compound; space group; case; method; cell volume per atom [A^3/atom]; measured
Se2Te; C2; uniaxial strain ∥ [010]: -3%; r²SCAN+D3(BJ); 28.6; -
In2PbGeTe2; Cm; -; rVV10; 36.3; -
AsBiOS2; Ima2; -; DFT-PBEsol; 19.0; -
VNi; P4/nmm; -; DFT-HSE06; 11.7; -
ClI2K3; P-3m1; -; DFT-r2SCAN; 39.7; -
AlGaSb2; P2/m; -; DFT-r2SCAN; 29.7; -
fcc copper; -; -; DFT-r2SCAN; 11.4; volume = 11.81 Å³/atom (diffraction)
GdSH; P63/mmc; -; DFT-PBEsol; 15.0; -
Ca2I2O2Zn; C2/m; -; DFT-PBEsol; 21.9; -
S4Sc3Y; Pm-3m; -; PET-OMAD-S (machine-learned potential); 18.0; -
As3B2Ga4Sb3; P3m1; +0.5% equibiaxial strain in (0001); B1WC; 22.2; -
Al3As5BGa; R3m; -; GFN1-xTB (tight binding); 20.4; -